Compound & Symmetry & System & experiment & Functional & Result \\
\hline
BaPdIn$_{2}$Sn & I4mm & - & - & DFT-r2SCAN & bulk modulus 57 GPa \\
CdZn$_{2}$Se$_{3}$ & Cc & - & - & HSE06+D3 & ΔH$_{f}$ -0.78 eV atom⁻¹ \\
stannite Cu2CdSiTe4 & I-42m & - & - & the study of doping limits (r²SCAN, against HSE06's band edges) & depth of the n-type pinning level below the bottom of the conduction band 0.70 eV; p-type dopability limit above the valence band edge -0.05 eV \\
SrScF$_{5}$ & C2/c & (041) slab & - & DFT-r2SCAN & surface energy per unit area 0.56 J/m^2 \\
Nb3C2 & C2/m & - & - & DFT-r2SCAN & ΔH$_{f}$ -0.60 eV atom⁻¹ \\
Ag26ZnF27 & Fm-3m & (110) surface & - & DFT-r2SCAN & surface energy per unit area 0.50 J/m^2 \\
orthorhombic tin monosulfide & Pnma & treated as non-magnetic & SnS (Pnma): volume 24.54 Å³/atom (diffraction) & r²SCAN+rVV10 & mean atomic volume 24.6 Å3/atom \\
magnesium phosphate & P-1 & - & Mg3(PO4)2 (chopinite (Mg-sarcopside), Mg3(PO4)2-II, P21/c): bulk modulus 81.6 GPa (powder, 300 K, synchrotron energy-dispersive XRD) & DFT-r2SCAN & bulk modulus 106 GPa \\
LaY$_{11}$In$_{12}$S$_{36}$ & Pm & - & - & HSE06+D3 & computed E$_{g}$ (with SOC) 3.04 eV; D$_{calc}$ 3.82 g/cc; formation energy ΔE$_{cp}$ relative to the most competing phases 128 meV atom⁻¹ \\
Ca$_{2}$Ge$_{3}$O$_{8}$ & C2/m & - & - & DFT-r2SCAN & mean atomic volume 11.6 Å3/atom \\
InMo3S3 & P63/m & - & - & r²SCAN+rVV10 & D$_{calc}$ 5.92 g/cc; formation energy ΔE$_{cp}$ relative to the most competing phases 41 meV atom⁻¹; atomization energy per atom 4.85 eV atom⁻¹ \\
Ag16BiCu8P7S32 & I-4 & - & - & r²SCANh & net spin moment 0.00 Bohr magnetons per atom \\